Calculated properties

wurtzite BN, -2.25% biaxial strain parallel to (0001), zero out-of-plane strain; PBEsol (remark: without LO-TO splitting); highest-frequency Γ mode without LO–TO splitting: 1149 cm-1; vs expt.: unstrained BN (hexagonal, AA' stacking, P63/mmc): highest zone-centre phonon 1366 cm⁻¹ (Raman spectroscopy)
PbK4I6 (space group Pbam, No. 55); SevenNet-l3i5 (machine-learned potential); volume per atom: 44.6 Å^3/atom
Y4N3F3 (space group C2); PBEsol; theoretical E_g^dir: 1.873 eV
AuIn2Sb2 (space group C2/c); PBEsol; crystallographic density D_x: 9.099 g cm⁻³; average nearest-neighbor distance ⟨d_NN⟩: 2.836 angstrom; unit cell dimension a: 11.79 angstrom; b lattice parameter: 6.405 angstrom; c-axis length: 6.511 angstrom; interaxial angle β in the conventional cell: 95.80 degrees
Ni2Pt3CoFe2 (space group Pmm2, No. 25); MACE-MPA-0 (machine-learned potential); bulk modulus: 221 GPa
HfSiSe (space group P4/nmm, No. 129), +2% biaxial strain parallel to (001), zero out-of-plane strain; r2SCAN; average in-plane stress (σ_xx + σ_yy)/2 (tensile > 0): 5.652 GPa
MoSeTe, sheet; HSE06; theoretical electronic band gap: 1.76 eV
SnIn2Li (space group Fm-3m, No. 225); r2SCAN; lowest optical phonon frequency at Γ (imaginary shown as negative): 69.83 cm-1
beta-quartz GeO2; r2SCAN; volume per atom: 16.4 Å^3/atom; vs expt.: GeO2 (P42/mnm): volume 9.22 Å³/atom (diffraction)
ordered In0.5Ga0.5Sb (space group P3m1, No. 156); PET-OMat-S+D3(BJ) (machine-learned potential); E_f: -0.04 eV atom⁻¹
Al3CuAg (space group Cm, No. 8), under uniaxial strain of +2.4% in the [100] direction; r2SCAN (remark: doubtful); longest Cu–X distance (X = first-shell neighbor): 2.965 angstrom
NiAlCo2 (space group P-6m2, No. 187); PBE; volume per atom: 11.7 Å^3/atom
LuCs3I3Br3 (space group R3m, No. 160), pressure: 1 GPa; PBE; harmonic average of the effective mass of holes over crystal directions: 1.579 m₀
VTi3CN3 (space group Amm2, No. 38); PBE; E_f: -1.39 eV atom⁻¹
NbZrC2 (space group R-3m, No. 166); r2SCAN; DOS at the Fermi level: 0.307 states/eV per atom; mean magnitude of the group velocity on the Fermi surface: 7.260 10⁵ m/s
PtMnTe2 (space group Pmma, No. 51), under uniaxial strain of -1% in the [100] direction; PBEsol; longest Mn–X distance (X = first-shell neighbor): 2.738 angstrom; average lateral strain: 0.211 %